LDA predicts that ringwoodite (Mg$_2$SiO$_4$) (-2.4% uniaxial strain along [110], other dimensions held) has a calculated smallest direct gap of 5.339 eV. When unstrained Mg2SiO4 (forsterite, Pnma) is measured, the band gap is 8.7 eV (300 K, normal-incidence specular reflectance).

r²SCAN gives high cristobalite (SiO$_2$) a volume of 17 Å³ per atom. Measurements on it find a volume of 15.04 Å³/atom (diffraction).